Calculations on Mg2TiTaN4 in P2/m with r2SCAN meta-GGA yield a V/N of 10.1 A^3/atom.

Calculations on Hf₂FeRh in No. 123 with WC yield a net spin moment of 0.18 μB per atom.

With r2SCAN meta-GGA, we obtain for Ca₂Fe₄B₄ON in No. 65 (remark: without LO-TO splitting) a top zone-centre optical mode of 1253 1/cm.

Calculations on Ga3AsS2 in Immm with r2SCAN meta-GGA yield an average DOS within approximately ±0.2 eV of the Fermi level of 0.245 states/eV per atom.

Calculations on WFe2Ni in P4/mmm (at 2.5 GPa) with r2SCAN meta-GGA yield an average DOS within approximately ±0.2 eV of the Fermi level of 0.497 states/eV per atom, a mean carrier speed at the Fermi energy of 3.747 10⁵ m/s, a spin polarisation near the Fermi level of -46.13 % and a max. atomic spin moment m_s of 1.688 Bohr magnetons.

Calculations on HfNbCu in P4/nmm with GGA-PBEsol yield an elastic stiffness c33 of 238.4 GPa, an elastic stiffness c44 of 60.12 GPa, a ν_VRH of 0.327, a polycrystalline longitudinal sound velocity of 4.542 km s⁻¹, a transverse elastic wave velocity in the polycrystal of 2.306 km s⁻¹ and a Debye characteristic temperature from elastic data of 300.9 K.

When NaCaAsO4 (Pnma) is measured, the volume is 14.32 Å³/atom (173 K, diffraction). Calculations on NaCaAsO₄ in No. 82 with r2SCAN meta-GGA yield a V/N of 17.3 A^3/atom.

Calculations on Co2GaGe in Fm-3m with WC yield an average DOS within approximately ±0.2 eV of the Fermi level of 0.396 states/eV per atom, a mean carrier speed at the Fermi energy of 4.708 10⁵ m/s, a spin polarisation near the Fermi level of 30.32 % and a max. atomic spin moment m_s of 0.648 Bohr magnetons.

With TASK, we obtain for Al5P2Sb3 in I-4m2 a CBM effective mass of 0.31 m₀.

With WC, we obtain for L10 AuCu in No. 123 (-0.8% uniaxial deformation along [001]) an average DOS within approximately ±0.2 eV of the Fermi level of 0.298 states/eV per atom.

With r2SCAN meta-GGA, we obtain for Mg₂YN in No. 166 (remark: without LO-TO splitting) a top zone-centre optical mode of 454 1/cm.

With HSE06 hybrid DFT, we obtain for PtCdAgZn in P4mm (remark: doubtful: it relaxed to a cell whose proportions differ from the given one's by over 8%) a lowest zone-center optical phonon frequency (negative if imaginary) of 68.97 1/cm.